DFT results

| crystal | space group | case | method | remark | result | experiment |
|---|---|---|---|---|---|---|
| MgTa₂N₃ | P6₃/mcm, no. 193 | neutral N vacancy | r2SCAN with the RPA's correction | - | RPA-corrected nitrogen vacancy formation energy 4.07 eV | - |
| CdZn7Se8 | F-43m | - | r2SCAN+rVV10 | - | mass density 5.39 g/cm³; decomposition energy ΔEd (compound minus competing phases) 11 meV atom⁻¹; atomisation energy per atom 2.97 eV atom⁻¹ | - |
| Sc₂CuSi | P2₁/m, no. 11 | - | r2SCAN | - | compression modulus 96 GPa | - |
| Na₂HoMoO₄(AsO₄) | Ibca, no. 73 | - | HSE06 | 4f levels left out | calculated energy gap 5.8 eV | - |
| Mg₃Ga₂O₆ | I4/mmm, no. 139 | - | r2SCAN | - | volume 11 Å^3/atom | - |
| In₃Te₄ | R3̄m, no. 166 | - | r2SCAN+rVV10 | - | ΔEf -0.4 eV atom⁻¹ | - |
| monoclinic Cu2SiS3 | Cc | - | HSE06 with spin-orbit coupling | - | calculated energy gap 2.5 eV | band gap = 2.56 eV (powder) |
| Cu₃AsSe₃S(223̄) | Cm, no. 8 | - | r2SCAN | - | surface energy per unit area 0.3 J/m2 | - |
| ilmenite-type cadmium metagermanate | - | - | r2SCAN+U | - | lowest formation energy of an AB + BA antisite defect pair 3.05 eV | - |
| Ru₂AlGe | Fm3̄m, no. 225 | - | r2SCAN | - | modulus of rigidity (G) 112 GPa; tensile modulus 289 GPa | - |
| ZrVCo(011) | Amm2, no. 38 | - | r2SCAN | - | surface energy per unit area 2.3 J/m2 | - |
| TaCo | R3̄m, no. 166 | - | r2SCAN | - | volume 14 Å^3/atom | - |